Computed values

At the rVV10 level, ReAsBr [#187] shows a D(E) averaged from about 0.2 eV below to about 0.2 eV above EF of 1.000 states/eV per atom.
According to MACE-MPA-0+D3(BJ) (machine-learned potential), 2H-WSe2 [P63/mmc] (-1.2% uniaxial strain along [0001]) has a V/N of 20.4 Å³/atom. Measurements on unstrained WSe2 (P63/mmc) find a volume of 20.15 Å³/atom (diffraction).
According to GGA-PBE, PbSi₄C₅ [#160] (remark: doubtful) has a static relative permittivity of 12.4.
According to SevenNet-l3i5 (machine-learned potential), Ti₃Zr₂N₅ [#12] (-1.2% uniaxial strain parallel to [001]) has an elastic strain energy of 1.410 meV/atom and a uniaxial stress (+ tensile, − compressive) of -3.492 GPa.
According to AM05, PbSi₃C₄ [#156] (+1.5% strain along [112̄0], no Poisson relaxation) has an elastic strain energy of 3.115 meV/atom and a uniaxial stress (+ tensile, − compressive) of 5.259 GPa.
At the r2SCAN meta-GGA level, Pb₂GeSi₅ [#35] (in the unit cell of Sn₂GeSi₅) shows a D(E) averaged from about 0.2 eV below to about 0.2 eV above EF of 0.033 states/eV per atom.
At the GGA-PBE level, rutile-type MnF₂ shows a theoretical minimum direct band gap of 2.296 eV. In experiments on it, the band gap is 9.0 eV (rutile).
According to ADP (force field), bcc Nb has a V/N of 17.7 Å³/atom. When Nb (Im-3m) is measured, the volume is 18.07 Å³/atom (diffraction).
At the GGA-PBEsol level, ZnCdSe₂ [#115] shows a V/N of 25.0 Å³/atom.
According to GGA-PBEsol, CoNi4Si10 [R-3m] (-1% uniaxial strain along [0001]) has a strain averaged over the two transverse directions of 0.227 %.
According to CHGNet 0.3.0 (machine-learned potential), TiSiC₂ [#186] (at 4 gigapascals) has a lowest optical phonon frequency at Γ (imaginary shown as negative) of 31.82 1/cm.
At the r2SCAN meta-GGA level, NbTaO₅ [#1] (ordered P1 structure with 33% unlike-atom pairs) (remark: doubtful: it includes the strain energy of another functional's geometry) shows a formation energy of -2.92 eV/atom.
According to GGA-PBEsol, Mg₃CdS₃Se [#156] has an electron band mass of 0.21 m_0.
According to GGA-PBE, BaSrHfZrO6 [Pmmm] has a density of 6.697 g/cc, an average nearest-neighbour interatomic distance of 2.258 Å, an a of 4.182 Å, a cell length b of 5.916 Å, a lattice parameter c of 5.919 Å and an average Zr-site bond length (5 nearest neighbors) of 2.098 Å.
At the GGA-PBE level, Nb₃HfO₈ [#71] (+1.2% isotropic strain within the (010) plane) shows a D(E) averaged from about 0.4 eV below to about 0.4 eV above EF of 0.563 states/eV per atom, an elastic strain energy of 5.229 meV/atom and an average in-plane stress (tensile positive) of 5.916 GPa.
At the rSCAN level, hexagonal ZrP (remark: doubtful: it includes the strain energy of another functional's geometry) shows a formation energy of -1.57 eV/atom.